DFT results

Formula & Symmetry & System & observed & Method & Volume [Å³/atom] \\
\hline
As2Au2GeSn & P1 & - & - & hybrid DFT (HSE06) & 24 \\
CuIr2Zn & P4mm & - & - & hybrid DFT (HSE06) & 14 \\
MgCu2SiSe4 & I-42m & - & MgCu2SiSe4 (Pmn21): volume 21.98 Å³/atom (293 K, diffraction) & DFT-LDA & 21 \\
AlBGa2N4 & R3m & - & - & DFT-LDA & 10 \\
O12Ti6W & R-3 & - & - & r2SCAN+D3(BJ) & 10 \\
Cd3Hg3Se5Te & P3m1 & under biaxial strain of -1.5% in the (10-10) plane & - & DFT-LDA & 28 \\
CeMnGe & P4/nmm & - & - & SOGGA11 & 20 \\
BaCu2InS4 & I222 & - & - & PET-OMat-S (machine-learned potential) & 23 \\
L-FMg2N & - & P = 5 GPa & FMg2N (I41/amd) at ambient pressure: volume 11.00 Å³/atom (diffraction) & vdW-DF-C09 & 11 \\
Si-III & - & - & volume 18.26 Å³/atom (diffraction) & DFT (r2SCAN) & 18 \\
Cd3HgZn2Se6 & Cm & - & - & optPBE-vdW & 28 \\
C2NbTaW2 & P3m1 & - & - & TPSS & 13 \\